First-principles data

According to r2SCAN+rVV10, Cu2GeSe2S in Imm2 has a theoretical Eg of 0.00 eV. At the r2SCAN, against HSE06's band edges level, interstitial N in Cu2CdSiS4 in Pmn21 shows an acceptor ionisation energy (EA − EV) of 1.71 eV and a deepest defect level measured from the nearest band edge of 0.62 eV. At the r2SCAN+rVV10 level, 2H-VS₂ shows a largest atom-resolved magnetic moment of 0.92 Bohr magnetons, a magnetization of 0.00 T and an energy by which FM order is favored over the best competing order of -1 meV per magnetic atom. At the DFT-r2SCAN level, cubic strontium cadmium oxide (Sr₃CdO) in Pm3̄m, #221 (nonmagnetic calculation) shows a volume per atom of 28.5 A^3/atom. At the r2SCAN+rVV10 level, tetragonal ordered Mg₀.₂Hg₀.₈Te in I4̄m2, #119 shows a theoretical Eg of 0.10 eV. At the DFT-r2SCAN level, a (311)-oriented surface of cubic calcium gallium oxide (CaGa₂O₄) in Fd3̄m, #227 shows a surface energy γ of 0.93 J/m2. At the DFT-r2SCAN level, triclinic yttrium aluminum technetium oxide (Y₂₄Al₇TcO₄₈) in P1, #1 (remark: the magnetic order is undecided) shows a largest atom-resolved magnetic moment of 0.88 Bohr magnetons, a magnetization of 0.02 T and an energy by which FM order is favored over the best competing order of 0.0 meV per magnetic atom. At the DFT-r2SCAN level, cubic manganese antimonide (MnSb₃) in Im3̄, #204 shows a formation energy per atom of 0.00 eV/atom. According to r2SCAN+rVV10, R-phase BiFeO₃ has a largest atom-resolved magnetic moment of 3.74 Bohr magnetons, a magnetization of 0.00 T and an energy by which FM order is favored over the best competing order of -293 meV per magnetic atom. Experimentally, BiFeO3 (R3c) has an ordered moment of 3.9 μB (for Fe, give or take 0.2, including the spin that spreads onto neighbouring oxygen, at 5 K, by inelastic neutron scattering, on a single crystal). Experimentally, BiFeO3 (rhombohedral, R3c) has a saturation magnetisation of 0.00616 T (film, weak ferromagnetism, from M-H loop). According to DFT-r2SCAN, a (100)-oriented surface of orthorhombic lutetium titanium oxide (Lu₂TiO₅) in Cmcm, #63 has a surface energy γ of 0.86 J/m2. At the r2SCANh level, tetragonal Be₁₅GaSi₁₆As₃₂ in I4̄, #82 shows a ρ of 4.17 g/cc and a decomposition energy ΔEd (compound minus competing phases) of 20 meV atom⁻¹. According to a fit to the RPA's screening (on r2SCAN's bands), monoclinic copper hafnium selenide (Cu₂HfSe₃) in C2/m, #12 has an inverse screening length μ of 1.29 Å⁻¹. At the DFT-r2SCAN level, rhombohedral Tb₂Ir₃Ga intermetallic in R3̄m, #166 (remark: 4f moments left out) shows a magnetic moment of 0.00 Bohr magnetons per atom. At the DFT-r2SCAN level, a (010)-oriented surface of orthorhombic Cs₂SiP₂ in Ibam, #72 shows a surface energy γ of 0.13 J/m2. At the HSE06, as a correction to r2SCAN level, a (100)-oriented surface of monoclinic Tb(SeO₃)F in P2₁/m, #11 (remark: about 0.5 eV more on a face of like energy; 4f levels left out) shows an E_vac − EC (HSE06) of 2.49 eV and an ionization energy I from DFT-HSE06 of 8.11 eV. At the r2SCAN+rVV10 level, monoclinic InVO₄ in C2/m, #12 shows a modulus of elasticity in shear of 39 GPa and an elastic modulus (E) of 107 GPa. At the DFT-r2SCAN level, a (310)-oriented surface of cubic Tb₃Ni₆Al₂ intermetallic in Im3̄m, #229 (nonmagnetic calculation) shows a surface energy γ of 1.67 J/m2. According to DFT-r2SCAN, tetragonal barium ruthenium oxide (Ba₃RuO₇) in P4/mbm, #127 has a K0 of 84 GPa. At the G0W0 with spin-orbit coupling level, monoclinic lithium thallium magnesium selenide (LiTlMgSe₃) in Cm, #8 shows a theoretical Eg of 2.31 eV. According to BEEF-vdW, on RPBE's structures, a (101̄1)-oriented surface of hexagonal NbAu₂ intermetallic in P6/mmm, #191 has a CO adsorption energy (BEEF-vdW) of -1.20 eV. At the r2SCAN+rVV10 level, a (110)-oriented surface of orthorhombic magnesium mercury selenide (Mg₂HgSe₃) in Cmc2₁, #36 shows an IP of 6.36 eV. According to DFT-r2SCAN, monoclinic titanium tin oxide (Ti₃SnO₈) in P2, #3 has a depth of the hole polaron level of 1.72 eV, a hole self-trapping energy of 0.57 eV and a depth of the self-trapped hole level on O of 1.72 eV. According to DFT-r2SCAN, trigonal barium copper tin sulfide (BaCu₂SnS₄) in P3₁21, #152 has a formation energy per atom of -0.97 eV/atom. According to DFT-r2SCAN, WC-type ZrTe has a modulus of elasticity in shear of 58 GPa and an elastic modulus (E) of 147 GPa. At the TASK level, LiNbO3-type MgTiO₃ in R3c, #161 shows a theoretical min. direct gap minus Eg (TASK mGGA) of 0.16 eV. At the DFT-r2SCAN level, melilite-type Nd₂Be₂GeO₇ shows a volume per atom of 11.8 A^3/atom. According to DFT-r2SCAN, Sr2CdO3 in C2/c has a K0 of 71 GPa. According to G0W0@HSE06 with spin-orbit coupling, ZnAl₂O₄ spinel in Fd3̄m, #227 (start: HSE06) has a theoretical Eg of 7.59 eV. According to r2SCAN+rVV10, a (111)-oriented surface of monoclinic Hf₄ON in P2/m, #10 has a surface energy γ of 2.23 J/m2. According to r2SCAN+rVV10, Rb2GeTe5 in I4/mcm has a magnetic moment of 0.00 Bohr magnetons per atom. At the derived from HSE06, and from the study of doping limits (r2SCAN, against HSE06's band edges) level, hexagonal Zn₂AlO₂N in P6₃mc, #186 shows a doping-limit window width of 0.81 eV. According to DFT-r2SCAN, tetragonal ordered Hf₀.₈₇₅Zr₀.₁₂₅O₂ in I4̄m2, #119 has a ρ of 9.94 g/cc, a decomposition energy ΔEd (compound minus competing phases) of 45 meV atom⁻¹ and a cohesive energy per atom of 7.74 eV/atom.